Calculated properties

Compound; Symmetry; measured; Theory; ΔE_f [eV/atom]
PtTe; R3̄m; -; r2SCAN+D4; -0.38
Mg3Au; P63/mmc; -; DFT (r2SCAN); -0.41
BaLa₃; Pm3̄m; -; DFT-PBE; 0.15
MoO2Cl2; P21; MoO2Cl2 (phase not stated): formation enthalpy = -171.4 kcal/mol (298 K); r2SCAN+D4; -1.61
LaB3O6; Pca21; -; DFT (r2SCAN); -2.98
Na₂PdAs₂; Cmcm; -; r2SCAN+rVV10; -0.50
Hf₅Cd₂Sn₃B₆; P3m1; -; DFT (r2SCAN); -0.66
AcPdP; I4₁md; -; DFT (r2SCAN); -1.37
PdSn2; Fm-3m; PdSn2 (I41/acd): formation enthalpy = -0.518 eV per atom (at 300 K, by direct drop calorimetry); DFT (r2SCAN); -0.34
Pt7AuO16; P-1; -; DFT (r2SCAN); -0.52
SrCaBe₄As₄; P3̄m1; -; r2SCAN+rVV10; -0.75
ZrSn₃O₈; P2; -; DFT (r2SCAN); -2.30
BaPd; Pm3̄m; -; DFT (r2SCAN); -0.51
Rb2Pd3Sb; R-3m; -; DFT (r2SCAN); -0.26
CuTe2Br; P21/c; -; r2SCAN+rVV10; -0.24
Pd₄S; P4̄2₁c; formation enthalpy = -69.036 kJ/mol, or -0.1431 eV/atom (298 K); DFT (r2SCAN); -0.22
Ni₄Ga₅Sb; P3m1; -; DFT (r2SCAN); -0.33
LuZr3; Pm-3m; -; DFT-PBE; 0.08
1T-GeTe₂; -; -; r2SCAN+D4; 0.09
orthorhombic WP; -; -; DFT-PBEsol; -0.47
Na2Pt; P6/mmm; -; DFT-PBE; -0.13
LaN; Imm2; LaN (Fm-3m): formation enthalpy = -72 kcal/mol (298 K); DFT (r2SCAN); -1.53
ZrSnS₃; Pnma; -; DFT-PBEsol; -1.15
HfCl₂; R3̄m; -; HSE06+D3; -1.78